ordered SrNiSn0.5Si1.5 (Cm, No. 8), -0.75% uniaxial deformation along [100]
functional: HSE06 hybrid DFT
mean atomic volume: 20 A^3/atom

SiO2 (P2_1/c, No. 14), under biaxial strain of -1.5% in the (100) plane
functional: DFT (PBEsol)
lattice parameter a: 14.00 Å
mass density: 2.088 g/cm^3
nearest-neighbor distance averaged over all atoms: 1.614 Å
distance from silicon to the closest atom in its first coordination shell: 1.603 Å
first-shell Si bond distance (max.): 1.628 Å
strain perpendicular to the (100) plane: 0.188 %
measured: unstrained SiO2 (amorphous, fused quartz fiber): density = 2.2 g/cm³

Sr2HfPtO6 (Fm-3m)
functional: DFT-LDA
remark: doubtful
mh* (harmonic average over directions): 1.586 m₀

Tl4F3Br (Pmmm, No. 47)
functional: vdW-DF-cx
mean atomic volume: 26 A^3/atom

In2Bi2AgAu3 (Cm, No. 8)
functional: r2SCAN meta-GGA
remark: doubtful: it includes the strain energy of another functional's geometry
formation energy: 0.0 eV atom⁻¹

Au3Mo4O12 (Im-3, No. 204), under biaxial strain of -1% in the (001) plane
functional: r2SCAN meta-GGA
mass density: 8.677 g/cm^3
nearest-neighbor distance averaged over all atoms: 2.007 Å
distance from gold to the closest atom in its first coordination shell: 2.262 Å
first-shell Au bond distance (max.): 2.280 Å
strain perpendicular to the (001) plane: 0.582 %

InB3N3P (Amm2, No. 38)
functional: GFN1-xTB (tight binding)
mean atomic volume: 16 A^3/atom

C28H14Cl2N4 (P-1, No. 2), under biaxial strain of +0.75% in the (001) plane
functional: HSE06+D3(BJ)
remark: doubtful: the k-mesh, or the interpolation on it, may be too coarse
calculated E_gap: 0.2 eV

Mn2PdGaN (P4/mmm, No. 123)
functional: DFT (PBEsol)
remark: not the ground state
formation energy: -0.2 eV atom⁻¹

Li3NbS3Se (R3m)
functional: DFT-LDA
mean atomic volume: 26 A^3/atom

ZnLiNaS2 (P3m1, No. 156)
functional: r2SCAN meta-GGA
mh* (harmonic average over directions): 0.796 m₀

MgHg2Zn3S6 (Pmm2), at 2 GPa
functional: r²SCAN+D4
calculated E_gap: 1.5 eV

ordered NiGe0.5Si0.5 (P2_1/m, No. 11)
functional: WC
electronic DOS in a window of about ±0.2 eV centered on the Fermi energy: 0.269 states/eV per atom

GeCl3F3Si (C2/m, No. 12)
functional: SevenNet-l3i5+D3(BJ) (machine-learned potential)
formation energy: -1.7 eV atom⁻¹

SrAuCu4 (P-6m2)
functional: GAM
mean atomic volume: 19 A^3/atom

MoO3 (Cmcm, No. 63), +1% uniaxial deformation along [010]
functional: HSE06 hybrid DFT
calculated minimum direct energy gap: 1.924 eV
measured: MoO3 (orthorhombic alpha-MoO3, Pnma): smallest direct gap = 3.2 eV (nanostructure, diffuse reflectance spectroscopy)